r2SCAN predicts that Y2C [R-3m] (+1.5% biaxial strain in the (0001) plane) (remark: doubtful) has a Drude plasma energy (mean over directions) of 2.049 eV and a Drude plasma energy (in the basal plane) of 2.358 eV.
PBEsol gives β-brass (CuZn) [Pm-3m] (+2% biaxial strain in the (111) plane) a volume of 12.7 Å³/atom. Experiment gives unstrained CuZn (Pm-3m) a volume of 12.77 Å³/atom (diffraction).
PBEsol gives Hf1 Nb1 Si2 [P4/mmm] a formation energy of -0.41 eV/atom.
HSE06 gives Br1 Cs1 O3 [R3m] a computed band gap of 5.69 eV.
WC predicts that γ-vanadium dihydride [Fm-3m] ((001) biaxial strain, ε = -1.5%) has a density of states within about 0.2 eV of the Fermi level of 0.448 states/eV per atom, a mean Fermi velocity of 3.576 10⁵ m/s, a Drude plasma energy (mean over directions) of 5.218 eV, a Drude plasma energy (in the basal plane) of 5.117 eV, a Drude plasma energy (along c) of 5.414 eV and a resistivity times mean free path, ρλ (mean over directions) of 7.000 10⁻¹⁶ Ω m².
PBEsol gives ordered K2Se0.75S0.25 [Pm-3m] a density of 2.275 g/cm³, a mean distance to the nearest neighbour of 3.224 Å, a lattice constant a of 7.516 Å, a mean distance from S to its 8 nearest neighbours of 3.208 Å and a mean distance from Se to its 8 nearest neighbours of 3.270 Å.
PET-OMAD-S (machine-learned potential) gives ordered Sn0.25Si0.75 [P-4m2] a bulk modulus of 71 GPa.
PBE predicts that Hf1 N2 Sc1 [P4/nmm] (SL with (m, n) = (2, 2)) has a density of states within about 0.4 eV of the Fermi level of 0.226 states/eV per atom.